DFT-r2SCAN gives monoclinic tridymite (silica) (Cc, no. 9) a ΔE_f of -3.01 eV atom⁻¹. In experiments on SiO2 (P3221), the formation enthalpy is -910.6 kJ/mol (298.15 K, CODATA key value).
r²SCAN+rVV10 gives In2CdCo (P42/mnm, no. 136) a bulk modulus K of 82 GPa.
DFT-r2SCAN predicts that a neutral O vacancy in Hf15SnO32 (P1) has a change in net spin moment caused by a single vacancy of 0.00 μ_B.
r²SCANh predicts that Al8AgLi7Rb16H48 (C2/m, no. 12) has a calculated bandgap of 3.14 eV.